Computed values

Compound, Symmetry, Case, Theory, Volume [Å³/atom], experimental value
tetragonal Al3AgLa, I4mm, -, DFT-r2SCAN, 21.1, -
tetragonal VZn4Mg11S16, I4/mmm, -, DFT-r2SCAN, 17.2, -
monoclinic AlAu6Se2, C2, -, DFT-r2SCAN, 21.1, -
orthorhombic SrGeN2, Pbca, treated as non-magnetic, DFT-r2SCAN, 14.6, -
alpha-gallium sesquioxide, R-3c, -, r2SCAN+rVV10, 9.6, "Ga2O3 (C2/m): volume 10.44 Å³/atom (273 K, diffraction)"
rhombohedral HfMg2O4, R-3m, -, r2SCAN+rVV10, 11.0, -
Zr2Nb2C3As, P63/mmc, -, DFT-PBEsol, 13.3, -
trigonal Rh2HgS4, P-3m1, -, DFT-r2SCAN, 20.9, -
monoclinic MgNd2SiO6, P2_1/c, -, DFT-r2SCAN, 10.8, -
monoclinic Ta2Ce2C3, C2/m, -, DFT-r2SCAN, 14.9, -
orthorhombic PbPd2La, Pmma, -, DFT-r2SCAN, 23.1, -
Cu2InS3, Cc, -, DFT-r2SCAN, 19.8, -
CsNbTeO6, Ima2, -, DFT-r2SCAN, 15.4, -
ε-FeSi, P213, -, DFT-r2SCAN, 11.0, -
tetragonal TiHf4Mg3N8, P-4m2, -, revTPSS, 10.9, -
palmierite-type strontium orthovanadate, -, -, r2SCAN+U, 14.1, volume 14.10 Å³/atom (diffraction)
monoclinic Hf3Sc2N6, C2/m, -, DFT-r2SCAN, 12.6, -
LiY7Cu16O32, P2, -, B3LYP, 11.1, -
tetragonal SnAl2MgSb4, I-4, -, r2SCAN+rVV10, 31.6, -
rhombohedral bismuth antimonide (BiSb), R3m, -, r2SCAN+rVV10, 33.2, -
LiMo3O2N2, P21/m, -, DFT-r2SCAN, 9.6, -
monoclinic TiPb3O8, P2/c, -, r2SCAN+rVV10, 12.6, -
orthorhombic Ir2FeW, Cmcm, -, DFT-r2SCAN, 13.8, -
triclinic Ga17BiLa6Ca6O6S36, P1, -, DFT-HSE06, 22.4, -
Cu2ZnSiSe4, Pmn21, -, DFT-r2SCAN, 21.1, -
monoclinic Au3K3Br8, C2/c, -, r2SCAN+rVV10, 30.2, -
Ag14In6Ga7RhO28, P-3, -, r2SCANh, 13.1, -
rhombohedral SnY2Sb, R-3m, -, DFT-r2SCAN, 30.0, -
monoclinic In2CaTeSe6, C2/m, -, r2SCAN+rVV10, 27.8, -
Al2TaS6, P-31m, -, r2SCAN+D4, 19.4, -
GaTaF6, P2/c, -, r2SCAN+rVV10, 15.0, -
tetragonal TiLi3NaO4, I4_1/a, -, r2SCAN+rVV10, 10.9, -